First-principles data

1. SiSn (space group F-43m): DFT (PBE) VRH Poisson's ratio 0.225, empirical Vickers hardness estimate 5.626 GPa, polycrystalline longitudinal sound velocity 4.907 km/s, transverse elastic wave velocity in the polycrystal 2.921 km/s, θD from elastic constants 317.4 K
2. GeIrPtSi (space group Pm, monoclinic), -1% biaxial strain in the (010) plane: DFT (PBE) unit-cell parameter a 5.513 Å, lattice constant b 3.674 Å, c-axis length 6.111 Å, mass per unit volume 13.09 g cm⁻³, mean nearest-neighbor separation 2.451 Å, minimum first-shell coordination distance d_min of Ge 2.472 Å
3. Ca2FeO6Ta (space group I4/m, tetragonal): RPBE (remark: not the ground state) magnetization M 0.5 μB per atom
4. HfPtS4 (space group P2/m), +1.5% biaxial strain in the (100) plane, other dimensions held: PBE+D3(BJ) energy difference ΔE with respect to the unstrained lattice 4.035 meV atom⁻¹, mean in-plane normal stress in the tension-positive convention 2.324 GPa
5. NbS2TaTe2 (space group P-6m2, hexagonal), -1.5% biaxial strain in the (0001) plane: r²SCAN+rVV10 DOS near EF (about ±0.2 eV) 0.887 states/eV per atom
6. NiSiTi (space group F-43m, cubic): DFT (PBE) volume per atom 14 Å³ per atom; vs experimental value: NiSiTi (Pnma): volume = 13.19 Å³/atom (diffraction)
7. stannous selenide (SnSe), nanosheet: SevenNet-0 (machine-learned potential) (remark: without LO-TO splitting) ω_max(Γ) 146 1/cm
8. O10SbTa3 (space group P4mm, tetragonal), at 6 GPa: DFT (PBE) volume per atom 18 Å³ per atom
9. alpha-cuprous tetrachloroaluminate, -0.5% uniaxial strain along [001]: DFT (PBEsol) softest optical mode frequency at q = 0 (negative if unstable) 53.71 1/cm, average electronic part of the relative permittivity 3.168, directionally averaged long-wavelength refractive index 1.780, birefringence n∥ − n⊥ relative to the optic axis 0.043
10. zirconium(IV) silicate (ZrSiO4) (space group F-43m, cubic): SCAN (remark: doubtful) hole effective mass (harmonic mean over directions) 2.135 m_e
11. TaNb2AsP2 (space group Cm): DFT (PBE) volume per atom 17 Å³ per atom
12. Ge7Sn (space group Pmn21): DFT (PBEsol) shear modulus (VRH average) 39.59 GPa, Young's modulus E in the Hill approximation 98.08 GPa, VRH Poisson's ratio 0.239, empirical Vickers hardness estimate 5.979 GPa, polycrystalline longitudinal sound velocity 4.633 km/s, transverse elastic wave velocity in the polycrystal 2.715 km/s
13. LiLaO2 (space group P4/mmm): DFT (PBE) (remark: doubtful: it includes the strain energy of another functional's geometry) E_f -2.7 eV/atom
14. CaF2O2Ti (space group R3m, rhombohedral): SevenNet-0 (machine-learned potential) bulk modulus 126 GPa
15. Co3RuSi4 (space group R3, rhombohedral): DFT (PBE) mass per unit volume 7.002 g cm⁻³, mean nearest-neighbor separation 2.324 Å, unit-cell parameter a 6.382 Å, c-axis length 7.871 Å, mean bond length between the Ru site and its 13 nearest neighbours 2.612 Å
16. O4SiSn (space group Cmmm, orthorhombic), on the lattice of SnGeO4: DFT (PBEsol) softest optical mode frequency at q = 0 (negative if unstable) 177.2 1/cm